Calculated properties

ZnCd₅Se₃TeS₂ (space group Pm, No. 6) by DFT-r2SCAN (remark: doubtful: it includes the strain energy of another functional's geometry) => E_f -0.73 eV per atom
HfIrCuAl (space group F-43m) by DFT-r2SCAN => E_f -0.72 eV per atom
HfWN (space group P3m1, No. 156) by MS1 (remark: doubtful: it includes the strain energy of another functional's geometry) => E_f -0.59 eV per atom
Ba₂MgAu₆Si (space group R3̄m, No. 166) by DFT (LDA) (remark: doubtful: it includes the strain energy of another functional's geometry) => E_f -0.50 eV per atom
Zr₄NiGa (space group P4/mcc, No. 124) by r2SCAN+rVV10 => E_f -0.40 eV per atom
hexagonal digallium trisulfide by DFT (LDA) (remark: doubtful: it includes the strain energy of another functional's geometry) => E_f -0.75 eV per atom [observed: Ga2S3 (Cc): formation enthalpy -516 kJ/mol, or -1.07 eV/atom (298 K, thermochemical tables)]
YSc₂CuAl₃Ge₂ (space group Amm2, No. 38) by MACE-MPA-0 (machine-learned potential) => E_f -0.65 eV per atom
CoCu (space group R3̄m, No. 166) by DFT-HSE06 (remark: doubtful: it includes the strain energy of another functional's geometry) => E_f 0.07 eV per atom
VNbCSn (space group P6̄m2, No. 187) by SevenNet-l3i5 (machine-learned potential) => E_f -0.42 eV per atom
ordered LaPd₂Zn₁.₅Hg₀.₅ (space group C222, No. 21) by DFT-PBEsol => E_f -0.58 eV per atom
Ge2SnF8 (space group C2/m), sheet, 1 layer by DFT-HSE06 (remark: doubtful: it includes the strain energy of another functional's geometry) => E_f -2.30 eV per atom
Mn₂FePtNi₈ (space group Cm, No. 8) by r2SCAN+rVV10 (remark: doubtful: it includes the strain energy of another functional's geometry) => E_f -0.23 eV per atom
Sr₃AgIn (space group Cmcm, No. 63) by DFT-r2SCAN => E_f -0.31 eV per atom
MgCeSn2 (space group I-42m) by DFT-r2SCAN (remark: doubtful: it includes the strain energy of another functional's geometry) => E_f -0.52 eV per atom
Ti₁₀Ga₆N (space group P3̄1m, No. 162) by DFT-r2SCAN => E_f -0.71 eV per atom
BeSiP₂ (space group Pmn2₁, No. 31) by SOGGA11 => E_f -0.40 eV per atom
Hf₃Pt₂Se₁₀ (space group C2/m, No. 12) by r2SCAN+rVV10 => E_f -1.08 eV per atom
ordered Hf₀.₈Ti₀.₂N (space group I4/m, No. 87) by r2SCAN+SOC (remark: doubtful: it includes the strain energy of another functional's geometry) => E_f -1.88 eV per atom
lithium gallium disulfide (space group I4̄2d, No. 122) by DFT-r2SCAN => E_f -1.20 eV per atom
Mg2Pb6Te5SSe2 (space group P1) by DFT-PBEsol => E_f -0.54 eV per atom
Nb₄NiP (space group P4/mcc, No. 124) by DFT-PBEsol => E_f -0.52 eV per atom
Hg₃SSe₂ (space group Cc, No. 9) by DFT-r2SCAN (remark: doubtful) => E_f -0.22 eV per atom
MoPt₂ (space group Immm, No. 71) by DFT-r2SCAN => E_f -0.39 eV per atom
Ba₂SrAl₂SnO₉ (space group P3̄m1, No. 164) by MS-B86bl => E_f -2.32 eV per atom